First-principles data

* In2 Ir3 Sc1 Zr1 (#6): r2SCAN mass density 11.94 g cm⁻³, average distance from each atom to its closest neighbor 2.732 Å, lattice constant a 7.753 Å, lattice parameter b 4.557 Å, cell parameter along the c axis 7.880 Å, conventional unit cell angle β 109.6 degrees
* Ba1 Ca1 Se4 Ti1 (#11): PBEsol mass density 4.582 g cm⁻³, average distance from each atom to its closest neighbor 2.564 Å, lattice constant a 6.846 Å, lattice parameter b 6.863 Å, cell parameter along the c axis 8.770 Å, conventional unit cell angle β 107.8 degrees
* Ca2 P4 Sn1 Zr1 (#10): r2SCAN mass density 3.898 g cm⁻³, average distance from each atom to its closest neighbor 2.728 Å, lattice constant a 6.899 Å, lattice parameter b 3.859 Å, cell parameter along the c axis 7.028 Å, conventional unit cell angle β 109.5 degrees
* Ca1 Ni4 Pd2 Ta1 (#115): r2SCAN mass density 9.901 g cm⁻³, average distance from each atom to its closest neighbor 2.615 Å, mean nearest-neighbour (NN) distance of palladium for a coordination number of 12 2.708 Å, mean nearest-neighbour (NN) distance of nickel for a coordination number of 12 2.710 Å
* O8 Si1 W3 (#21): PBEsol mass density 9.257 g cm⁻³, average distance from each atom to its closest neighbor 1.849 Å, lattice constant a 5.498 Å, lattice parameter b 8.305 Å, cell parameter along the c axis 5.560 Å, mean nearest-neighbour (NN) distance of tungsten for a coordination number of 6 2.024 Å
* Na2LaSbTeS3 (Pm): r2SCAN mass density 4.160 g cm⁻³, average distance from each atom to its closest neighbor 2.819 Å, lattice constant a 7.322 Å, lattice parameter b 4.198 Å, cell parameter along the c axis 7.393 Å, conventional unit cell angle β 111.3 degrees
* Ag2 Ir1 Zn6 (#12): r2SCAN mass density 10.16 g cm⁻³, average distance from each atom to its closest neighbor 2.628 Å, lattice constant a 8.951 Å, lattice parameter b 3.948 Å, cell parameter along the c axis 8.076 Å, conventional unit cell angle β 113.6 degrees
* ordered Ta0.25Nb0.75Ni2Cu (#42): r2SCAN mass density 9.919 g cm⁻³, average distance from each atom to its closest neighbor 2.497 Å, lattice constant a 8.608 Å, lattice parameter b 10.42 Å, cell parameter along the c axis 8.836 Å, mean nearest-neighbour (NN) distance of niobium for a coordination number of 12 2.607 Å
* ordered CdSn0.75Ge0.25As2 (#119): r2SCAN mass density 5.547 g cm⁻³, average distance from each atom to its closest neighbor 2.588 Å, lattice constant a 8.456 Å, cell parameter along the c axis 12.37 Å, mean nearest-neighbour (NN) distance of germanium for a coordination number of 4 2.509 Å, mean nearest-neighbour (NN) distance of tin for a coordination number of 4 2.640 Å
* ordered Fr2PdSb0.75As0.25 (#44): r2SCAN mass density 6.448 g cm⁻³, average distance from each atom to its closest neighbor 3.080 Å, lattice constant a 11.93 Å, lattice parameter b 14.48 Å, cell parameter along the c axis 7.903 Å, mean nearest-neighbour (NN) distance of arsenic for a coordination number of 2 2.355 Å
* ordered Mg0.8Zn0.2S0.8Te0.1Se0.1 (#8): PBEsol mass density 2.834 g cm⁻³, average distance from each atom to its closest neighbor 2.429 Å, lattice constant a 32.87 Å, lattice parameter b 4.038 Å, cell parameter along the c axis 6.977 Å, conventional unit cell angle β 94.16 degrees
* ordered Hg0.4Zn0.6Se0.6S0.2Te0.2 (#6): r2SCAN mass density 6.378 g cm⁻³, average distance from each atom to its closest neighbor 2.503 Å, lattice constant a 7.221 Å, lattice parameter b 4.178 Å, cell parameter along the c axis 17.32 Å, conventional unit cell angle β 97.90 degrees
* Ba3Mo2O9 (R-3c): HSE06 mass density 5.993 g cm⁻³, average distance from each atom to its closest neighbor 2.062 Å, lattice constant a 10.12 Å, cell parameter along the c axis 14.01 Å, mean nearest-neighbour (NN) distance of molybdenum for a coordination number of 3 1.784 Å
* Ca4 Ge4 In1 Sn1 (#83): r2SCAN mass density 4.689 g cm⁻³, average distance from each atom to its closest neighbor 2.822 Å, lattice constant a 7.341 Å, cell parameter along the c axis 4.497 Å, mean nearest-neighbour (NN) distance of calcium for a coordination number of 15 3.456 Å
* Co1 In2 Ni5 (#139): PBEsol mass density 9.653 g cm⁻³, average distance from each atom to its closest neighbor 2.604 Å, lattice constant a 5.221 Å, cell parameter along the c axis 7.347 Å, mean nearest-neighbour (NN) distance of nickel for a coordination number of 12 2.606 Å, mean nearest-neighbour (NN) distance of cobalt for a coordination number of 12 2.606 Å
* Cr8Co (I4/mmm): PBEsol mass density 7.891 g cm⁻³, average distance from each atom to its closest neighbor 2.416 Å, lattice constant a 8.419 Å, cell parameter along the c axis 2.820 Å, mean nearest-neighbour (NN) distance of chromium for a coordination number of 12 2.555 Å
* Pb3 Pt6 Sb1 Zn2 (#6): r2SCAN mass density 14.21 g cm⁻³, average distance from each atom to its closest neighbor 2.659 Å, lattice constant a 6.969 Å, lattice parameter b 5.539 Å, cell parameter along the c axis 6.984 Å, conventional unit cell angle β 117.6 degrees
* ordered Ta2Se0.25S0.75 (#107): r2SCAN+D3(BJ) mass density 12.95 g cm⁻³, average distance from each atom to its closest neighbor 2.602 Å, lattice constant a 4.697 Å, cell parameter along the c axis 18.86 Å, mean nearest-neighbour (NN) distance of selenium for a coordination number of 5 2.698 Å, mean nearest-neighbour (NN) distance of sulfur for a coordination number of 5 2.562 Å
* ordered TiAgCuAl0.75Ga0.25 (#215): r2SCAN mass density 7.121 g cm⁻³, average distance from each atom to its closest neighbor 2.683 Å, lattice constant a 6.212 Å, mean nearest-neighbour (NN) distance of aluminum for a coordination number of 8 2.686 Å, mean nearest-neighbour (NN) distance of gallium for a coordination number of 8 2.702 Å
* Mg2GeO4 (magnesium orthogermanate) (#148): r2SCAN mass density 3.298 g cm⁻³, average distance from each atom to its closest neighbor 1.808 Å, lattice constant a 14.23 Å, cell parameter along the c axis 9.577 Å, mean nearest-neighbour (NN) distance of magnesium for a coordination number of 4 1.956 Å [expt.: Mg2GeO4 (olivine, Pnma): density = 4.04 g/cm³]
* Al2 Li1 Sc2 (#127): r2SCAN mass density 2.472 g cm⁻³, average distance from each atom to its closest neighbor 2.752 Å, lattice constant a 6.880 Å, cell parameter along the c axis 4.280 Å, mean nearest-neighbour (NN) distance of aluminum for a coordination number of 9 2.855 Å
* Cu1 O4 Sr1 (#2): HSE06 mass density 4.514 g cm⁻³, average distance from each atom to its closest neighbor 1.739 Å, lattice constant a 4.530 Å, lattice parameter b 5.705 Å, cell parameter along the c axis 6.265 Å, mean nearest-neighbour (NN) distance of strontium for a coordination number of 6 2.558 Å
* Ge1 Ir1 Ti1 (#62): r2SCAN mass density 11.37 g cm⁻³, average distance from each atom to its closest neighbor 2.525 Å, lattice constant a 6.294 Å, lattice parameter b 3.944 Å, cell parameter along the c axis 7.361 Å, mean nearest-neighbour (NN) distance of germanium for a coordination number of 9 2.614 Å [expt.: a = 6.267, b = 3.944, c = 7.362 Å (polycrystal, 295 K, powder XRD, on the paper's own axes)]
* Cr9 Mo2 W2 (#160): r2SCAN mass density 10.21 g cm⁻³, average distance from each atom to its closest neighbor 2.447 Å, lattice constant a 4.719 Å, cell parameter along the c axis 25.99 Å, mean nearest-neighbour (NN) distance of tungsten for a coordination number of 15 2.805 Å, mean nearest-neighbour (NN) distance of molybdenum for a coordination number of 15 2.806 Å
* F7 In1 Lu1 Sc1 (#71): r2SCAN mass density 5.053 g cm⁻³, average distance from each atom to its closest neighbor 2.170 Å, lattice constant a 6.735 Å, lattice parameter b 8.344 Å, cell parameter along the c axis 10.94 Å, mean nearest-neighbour (NN) distance of scandium for a coordination number of 7 2.091 Å
* Br2 I2 O3 W2 (#1): r2SCAN+rVV10 mass density 6.253 g cm⁻³, average distance from each atom to its closest neighbor 2.214 Å, lattice constant a 7.425 Å, lattice parameter b 8.385 Å, cell parameter along the c axis 9.089 Å, average I nearest-neighbor distance 2.758 Å
* Zr3S5Te (R3): HSE06+D3 mass density 4.123 g cm⁻³, average distance from each atom to its closest neighbor 2.592 Å, lattice constant a 6.427 Å, cell parameter along the c axis 18.97 Å, mean nearest-neighbour (NN) distance of zirconium for a coordination number of 6 2.613 Å
* Co4 Fe4 Ni4 Pd3 Pt1 (#12): PBEsol mass density 10.53 g cm⁻³, average distance from each atom to its closest neighbor 2.531 Å, lattice constant a 8.889 Å, lattice parameter b 10.28 Å, cell parameter along the c axis 5.062 Å, conventional unit cell angle β 124.5 degrees
* ordered ZrCuSi0.75Ge0.25As (#121): r2SCAN mass density 6.848 g cm⁻³, average distance from each atom to its closest neighbor 2.591 Å, lattice constant a 5.180 Å, cell parameter along the c axis 19.44 Å, mean nearest-neighbour (NN) distance of germanium for a coordination number of 8 2.715 Å, mean nearest-neighbour (NN) distance of silicon for a coordination number of 8 2.709 Å
* ordered AgAl0.75Ga0.25Te2 (#1): HSE06 mass density 5.463 g cm⁻³, average distance from each atom to its closest neighbor 2.673 Å, lattice constant a 7.568 Å, lattice parameter b 8.411 Å, cell parameter along the c axis 8.397 Å, mean nearest-neighbour (NN) distance of gallium for a coordination number of 4 2.645 Å
* Zn3AlGa4 (R-3m): r2SCAN mass density 6.420 g cm⁻³, average distance from each atom to its closest neighbor 2.706 Å, lattice constant a 6.007 Å, cell parameter along the c axis 12.46 Å, mean nearest-neighbour (NN) distance of gallium for a coordination number of 6 2.706 Å, mean nearest-neighbour (NN) distance of aluminum for a coordination number of 6 2.706 Å
* ordered BaScCuTe1.5Se1.5 (#8): r2SCAN mass density 5.619 g cm⁻³, average distance from each atom to its closest neighbor 2.681 Å, lattice constant a 14.46 Å, lattice parameter b 4.179 Å, cell parameter along the c axis 10.90 Å, conventional unit cell angle β 93.96 degrees